Calculated properties

SnTi₂ [P6₃/mmc], at 8 GPa by r2SCAN -> volume 17.1 A^3/atom; vs experiment: SnTi2 (P63/mmc) at ambient pressure: volume 17.81 Å³/atom (diffraction)
Ti3Ir2Pt [P4/mmm], +1.2% biaxial strain in the (001) plane by PET-OMAD-S (machine-learned potential) -> volume 14.9 A^3/atom
Al₂GaIn₂P₅ [I4̄m2] by LDA -> volume 21.8 A^3/atom
Ru₂CaAs₂ [I4/mmm] by PBEsol -> volume 17.7 A^3/atom
Sr2CaNi3Si6 [C2/m] by PBEsol -> volume 18.0 A^3/atom
InP [P4₂/mnm] by LDA -> volume 26.3 A^3/atom; vs experiment: InP (F-43m): volume 25.27 Å³/atom (diffraction)
LuBrI₂ [P2₁/m], +0.75% biaxial strain in the (010) plane by rVV10 -> volume 36.8 A^3/atom
Ca2Ag [I4/mmm] by BEEF-vdW -> volume 32.2 A^3/atom
Hg₂Cd₂MgSe₅ [R3m] by r2SCAN -> volume 28.6 A^3/atom
NiSr₃O₄ [R3̄c] by r2SCAN+rVV10 -> volume 15.2 A^3/atom
Hg₃SSe₂ [I4̄m2] by Stillinger-Weber (force field) -> volume 27.1 A^3/atom
GaCl [Cmcm], -0.8% uniaxial strain along [001] by optB88-vdW -> volume 25.7 A^3/atom
Bi₂ScS₄Br [C2/m] by HSE06 -> volume 25.7 A^3/atom
InAgNa₂Se₂ [P6̄m2] by PET-OMat-S (machine-learned potential) -> volume 24.4 A^3/atom
Ga₃V₂Ti [Cmmm], -1.2% uniaxial strain along [010] by r2SCAN+SOC -> volume 14.2 A^3/atom
AuKO₂ [Cmcm], -1.5% biaxial strain in the (001) plane by PET-OMAD-S (machine-learned potential) -> volume 18.6 A^3/atom; vs experiment: unstrained AuKO2 (Pmmm): volume 15.75 Å³/atom (diffraction)